Simulation summary

rhombohedral intermetallic Ca<sub>2</sub>Co<sub>3</sub>Ag (space group R-3m, no. 166); r2SCAN; net magnetic moment μ 0.65 Bohr magnetons per atom
tetragonal intermetallic Ti<sub>2</sub>MoNi (space group P4/mmm, no. 123); PBEsol (remark: without LO-TO splitting); highest optical phonon frequency at Γ 308 cm^-1
AlB2-type MnB2 (space group P6/mmm), +0.75% uniaxial strain along [1-100]; r2SCAN; average DOS within approximately ±0.4 eV of the Fermi level 0.142 states/eV per atom; max. Γ phonon freq. (computed cell) 901.8 cm^-1; largest on-site spin moment 3.006 μ_B; strain energy per atom 0.722 meV atom⁻¹; σ (uniaxial, tension positive) 3.876 GPa; vs lab value: unstrained MnB2 (P6/mmm): ordered moment = 2.6 μB (for Mn, 77 K)
hexagonal zirconium gallium tin nitride (Zr<sub>4</sub>GaSnN<sub>2</sub>) (space group P-6m2, no. 187); PBEsol; lowest ω<sub>opt</sub>(Γ) (< 0 if imaginary) 73.37 cm^-1; phonon-limited basal-plane resistivity at room temperature 22.65 uOhm cm; e-ph resistivity at room temperature (I ∥ c) 59.56 uOhm cm; total EPC strength λ 0.493; mean free path of electrons at room temperature 5.545 nm
tetragonal intermetallic CoAl<sub>5</sub> (space group P4/mmm, no. 123); MACE-MPA-0 (machine-learned potential); compression modulus 98 GPa
monoclinic K<sub>2</sub>ThGeSeS<sub>3</sub> (space group Pm, no. 6); LAK (remark: doubtful: it includes the strain energy of another functional's geometry); ΔH<sub>f</sub> -1.50 eV/atom
monoclinic P<sub>4</sub>O<sub>2</sub>S<sub>2</sub>TeSe (space group Cm, no. 8); r2SCAN+D3(BJ); mean radius of the first coordination shell around the phosphorus site 1.914 Å
tetragonal Th<sub>4</sub>N<sub>4</sub>I<sub>3</sub>Br (space group I4mm, no. 107); PET-MAD-S 1.6 (machine-learned potential) (remark: without LO-TO splitting); highest optical phonon frequency at Γ 651 cm^-1
RbNaIn2Br4 (space group P2/m); r2SCAN (remark: doubtful); conduction-band effective mass 0.43 mₑ
NbWSi (space group Fmmm); PET-OMat-S (machine-learned potential); ΔH<sub>f</sub> -0.38 eV/atom
monoclinic Sr<sub>2</sub>SnSiO<sub>6</sub> (space group P2<sub>1</sub>, no. 4); r2SCAN; theoretical density 4.514 g/cc; average nearest-neighbour interatomic distance 1.896 Å; cell parameter a 4.175 Å; unit-cell parameter b 12.97 Å; cell length c 5.680 Å; lattice angle β of the conventional cell 90.46 °
tetragonal zirconium vanadium antimonide (ZrVSb) (space group I4/mmm, no. 139); PET-OMat-S (machine-learned potential); polycrystalline shear modulus in the Voigt-Reuss-Hill approximation 46.54 GPa; isotropic Young's modulus in the Voigt–Reuss–Hill (VRH) scheme 123.9 GPa; elastic stiffness coefficient c<sub>11</sub> 149.1 GPa; elastic stiffness coefficient c<sub>12</sub> 94.92 GPa; elastic stiffness coefficient c<sub>13</sub> 107.9 GPa; elastic stiffness coefficient c<sub>33</sub> 205.4 GPa
orthorhombic intermetallic NiIr<sub>3</sub>Co<sub>4</sub> (space group C222, no. 21); PBEsol+SOC; average DOS within approximately ±0.2 eV of the Fermi level 1.396 states/eV per atom; largest on-site spin moment 1.365 μ_B; highest atom-resolved orbital moment m<sub>L</sub> in absolute value 0.095 μ_B
rhombohedral MgGeN<sub>2</sub> (space group R-3m, no. 166), under biaxial strain of +1.5% in the (10-10) plane; N12; computed direct band gap 2.915 eV; vs lab value: MgGeN2 (Pna21): band gap = 4.28 eV (film, optical transmittance)
monoclinic Sb<sub>2</sub>Te<sub>2</sub>Se (space group P2<sub>1</sub>/m, no. 11); LDA; V/N 29.9 Å³/atom; vs lab value: Sb2Te2Se (R-3m): volume = 30.32 Å³/atom (302 K, diffraction)
InGaS2 (space group P21/m); PBEsol; hole effective mass (harmonic mean over directions) 0.565 mₑ; polycrystalline shear modulus in the Voigt-Reuss-Hill approximation 7.11 GPa; isotropic Young's modulus in the Voigt–Reuss–Hill (VRH) scheme 18.72 GPa; Poisson's ratio ν<sub>H</sub> in the Hill approximation 0.316; longitudinal sound speed in the polycrystalline material 2.617 km s⁻¹